Simulation summary

Q: What does LDA (VWN) give for Fe₃Si (iron silicide) [Fm3̄m, No. 225]?
A: The magnetization M is 1.19 μB/atom.
Measurements on it find a net moment of 1.2 μB/atom (roughly).

Q: What does vdW-DF3-opt2 give for C₂H₆Zn [P2₁/c, No. 14] (on the lattice of C2H6Cd)?
A: The computed minimum vertical band gap is 4.207 eV.

Task: estimate the HSE06 result for In4HgTe3 [Fmmm].
Answer: computed E_g 0.00 eV

Q: What does r2SCAN give for MgCd₃S₂Se₂ [R3m, No. 160] (+1% biaxial strain in the (0001) plane)?
A: The computed minimum vertical band gap is 0.885 eV.

Task: estimate the PET-OMAD-S (machine-learned potential) result for TiNbSi₂As₂ [P4mm, No. 99].
Answer: lowest zone-center optical phonon frequency (negative if imaginary) 115.5 1/cm

Q: What does HSE06 give for AlB4N3As2 [R3m]?
A: The computed E_g is 0.00 eV.

Q: What does PBEsol give for Ni3Sb [P63/mmc]?
A: The elastic stiffness coefficient c33 is 298.9 GPa, the elastic stiffness coefficient c44 is 54.09 GPa, the polycrystalline Poisson's ratio ν (Hill average) is 0.348, the polycrystalline longitudinal sound velocity is 5.298 km/s, the polycrystalline transverse sound velocity is 2.555 km/s and the Debye temperature Θ_D from the average sound velocity is 369.1 K.

Task: estimate the r2SCAN+D3(BJ) result for Nb₂MoWSe₈ (niobium molybdenum tungsten selenide) [Pm, No. 6] (+2% biaxial strain in the (001) plane) (remark: doubtful: the cells may differ in a second way, such as a distortion that only some of them made, so their differences needn't come from the stated change).
Answer: density of states N(E) averaged over approximately E_F ± 0.4 eV 0.403 states/eV per atom

Q: What does AM05 give for BeZnTe₂ (beryllium zinc telluride) [Pm, No. 6] (Pm order with 50% unlike pairs) (remark: doubtful: it includes the strain energy of another functional's geometry)?
A: The energy per atom referenced to the Pna21 atomic arrangement is 11.49 meV atom⁻¹.

Q: What does PBEsol give for UIrSi₂ (uranium iridium silicide) [Immm, No. 71]?
A: The density ρ is 11.81 g cm⁻³, the mean nearest-neighbour distance is 2.517 Å, the cell parameter a is 4.191 Å, the b is 8.377 Å, the unit-cell edge length c is 15.58 Å and the first-shell ⟨d⟩ at the Si site is 2.416 Å.

Q: What does PET-OMat-S (machine-learned potential) give for LaRuCrSi₂ (lanthanum ruthenium chromium silicide) [I4̄m2, No. 119]?
A: The average volume per atom is 17.9 Å³/atom.

Task: estimate the PET-OMAD-S (machine-learned potential) result for Pb₅ZnSe₆ (lead zinc selenide) [C2/m, No. 12] (+3% uniaxial strain along [001]).
Answer: strain energy per atom 3.065 meV atom⁻¹ and uniaxial tensile stress (negative in compression) 1.209 GPa